Simulation summary

LiSrBi in P6_3/mmc, temperature: 600, bands: hse06, carriers: electrons, doping: 19; strained cells' levels (r2SCAN, without spin-orbit coupling); conduction-band deformation potential: 2.1 eV
B19 MoRh; linear response in PBEsol; electron-phonon coupling constant: 0.50
potassium tetrabromogallate in Ama2; r2SCAN+rVV10; atomic volume: 34.3 Å^3/atom
CdCl2 in Pnnm, temperature: 800; PET-MAD, by classical dynamics at 300 K; linear CTE at 300 K (MD, universal potential): 28.7 ppm/K
Ga3IrS3 in Cm; r2SCAN+rVV10; ρ: 6.54 g cm⁻³; ΔE vs. competing phases: -29 meV atom⁻¹; cohesive energy E_c: 4.44 eV/atom
PtP2H2 in P21/c; r2SCAN+rVV10; net spin moment: 0.00 μB per atom
Li2ThF6 in Fm-3m; HSE06; computed band gap: 7.61 eV
La3Co in P-6m2; r2SCAN+rVV10; atomic volume: 29.9 Å^3/atom
Ga2IBr4Cl3 in P2; HSE06; computed band gap: 2.97 eV
K2Pt3Te4 in Fmmm; r2SCAN+rVV10; effective hole mass m_h* along the direction of largest mass: 1.71 mₑ; energy separation to the next band at the valence band maximum: 0.70 eV; closest approach in energy of the next band to the lowest conduction band in the vicinity of the CBM: 0.80 eV; minimum splitting between the top two valence bands near the VBM: 0.53 eV; max(⟨m_e*⟩, ⟨m_h*⟩): 0.53 mₑ
LiMgI in Cmcm; r2SCAN+rVV10; formation energy: -0.74 eV/atom
NaBi3O4Br2 in Amm2; r2SCAN; atomic volume: 19.7 Å^3/atom
KC4N3 in Pmmn; r2SCAN; net spin moment: 0.00 μB per atom
chalcopyrite zinc germanium phosphide; r2SCAN+rVV10; ρ: 4.21 g cm⁻³; cohesive energy E_c: 3.49 eV/atom [lab value: density = 4.17 g/cm³ (chalcopyrite)]
MoGaB in Cmcm; PBEsol, quasi-harmonic to first order; direction-averaged linear CTE at 300 K from PBEsol: 8.2 ppm/K; average α_L (PBEsol, 300–1000 K): 9.3 ppm/K; mode-averaged Grüneisen parameter at 300 K calculated with the PBEsol functional: 1.84; PBEsol thermal pressure coefficient at 300 K: 5.39 MPa/K
CaTeCl6 in R-3; r2SCAN+rVV10; computed smallest valence-to-conduction band separation at the same k-point: 3.22 eV
KNb3S6 in P6322; r2SCAN; atomic volume: 24.2 Å^3/atom
KCu2Se2 in I4/mmm; phonons alone in r2SCAN, at 300 K; electron mean free path λ at 300 K (r2SCAN): 5.2 nm
scandium monoselenide in P6_3/mmc; r2SCAN; net spin moment: 0.00 μB per atom
LiBeSnF7 in P21/c; r2SCAN+rVV10; ρ: 2.78 g cm⁻³; ΔE vs. competing phases: 62 meV atom⁻¹; cohesive energy E_c: 4.55 eV/atom
RbZn4As3 in R-3m; HSE06; computed band gap: 0.64 eV [lab value: RbZn4As3 (P4/mmm): band gap = 0.58 eV (polycrystal, Arrhenius fit of intrinsic resistivity above 595 K)]
Mg3GaN3 in R3m; HSE06; computed smallest valence-to-conduction band separation at the same k-point: 2.47 eV; ρ: 3.63 g cm⁻³; ΔE vs. competing phases: 50 meV atom⁻¹
Na2SO4·H2O in P2_1; r2SCAN (remark: without LO-TO splitting); highest-frequency Γ mode without LO–TO splitting: 3672 cm-1
NiZn in Pmma; PBEsol; atomic volume: 11.5 Å^3/atom [lab value: NiZn (Pm-3m): volume = 12.30 Å³/atom (diffraction)]
BaAgTeF in P4/nmm; HSE06; computed band gap: 2.52 eV
Li4MoB4 in P-3m1; r2SCAN; ρ: 2.44 g cm⁻³; ΔE vs. competing phases: 34 meV atom⁻¹; cohesive energy E_c: 4.33 eV/atom; DOS at the Fermi level: 0.30 per eV per atom
MgSn4O2(BO3)2 in P-4; DD-RSH-CAM with spin-orbit coupling; computed band gap: 3.69 eV
V2Pd in Fmmm; PBEsol; formation energy: -0.16 eV/atom
BaZn2Si2 in I4/mmm; r2SCAN; net spin moment: 0.00 μB per atom
KAlAs2O7 in P-1; the Bethe-Salpeter equation (on r2SCAN's bands); total oscillator strength density of the lowest-lying bright exciton: 0.18 per nm³; E(S_1) − E(T_1): 341.4 meV; oscillator strength f of the lowest-energy bright exciton, maximized over light polarization: 0.5 per nm³; S_1 exciton binding energy (BSE): 1.119 eV; energy of the first bright exciton relative to the lowest singlet exciton: 306 meV; splitting between the lowest singlet and the first non-dark singlet: 116 meV
Na2MgGeO4 in Pmn2_1, temperature: 300; Boltzmann equation in PET-MAD, on a structure that the potential relaxed and DFT didn't; mean lattice thermal conductivity κ_L at 300 K (BTE, machine learning potential): 10.21 W m-1 K-1; phonon thermal conductivity in the direction of highest conductivity at 300 K from Boltzmann transport calculations with an ML potential: 14.47 W m-1 K-1; lowest directional lattice thermal conductivity at 300 K from the Boltzmann transport equation with a machine-learning interatomic potential: 5.72 W m-1 K-1; ratio of largest to smallest principal lattice thermal conductivity at 300 K from the phonon Boltzmann equation with a machine-learnt potential: 2.53; average lattice thermal conductivity without isotope scattering at 300 K from the Boltzmann transport equation with a machine-learned interatomic potential: 10.31 W m-1 K-1; mean ratio of phonon linewidth to phonon frequency at 300 K from the Boltzmann equation with MLIP force constants: 1.5 %
Li2ThAs2 in P-3m1; HSE06+D3; net spin moment: 0.00 μB per atom